| Compound | Symmetry | Case | experimental value | Functional | Result |
|---|---|---|---|---|---|
| ScY3O6 | R-3 | uniaxial [11-20] strain of -1% | - | HISS | calculated minimum direct band gap 7.018 eV |
| ZnTa2O6 | P42/mnm | - | ZnTa2O6 (Pbcn): band gap = 4.36 eV | HSE | calculated energy gap 4.50 eV |
| Zr2N2S | I4/mmm | - | Zr2N2S (P63/mmc): optical gap = 2.9 eV (film, nanostructure, 99 nm, ellipsometry) | WC | calculated energy gap 0.98 eV |
| ordered CdS0.2Te0.8 | I-4 | [001], [110] shear strain component = +2.25% | - | Stillinger-Weber (force field) | lowest zone-centre optic mode frequency (negative when imaginary) 73.41 cm-1 |